Calculated properties

Compound	Symmetry	System	experimental value	Theory	Calculated least direct gap [eV]
AlInP2	I-42d, No. 122	-	Al0.5In0.5P (alloy, F-43m): smallest direct gap 2.69 eV (film, 5 K)	hybrid DFT (HSE06)	2.35
K2Ca(CO3)2	R-3m	-	-	r2SCANh	6.05
tetragonal BiOI	P4/nmm	on the r2SCAN+rVV10 structure	smallest direct gap 1.94 eV (298 K, optical absorption)	LC-ωPBE	7.09
O21Se6Sr4V2	Fdd2, No. 43	on the r2SCAN structure	band gap 2.66 eV (powder, UV-vis diffuse reflectance)	an optimally tuned hybrid with spin-orbit coupling	5.25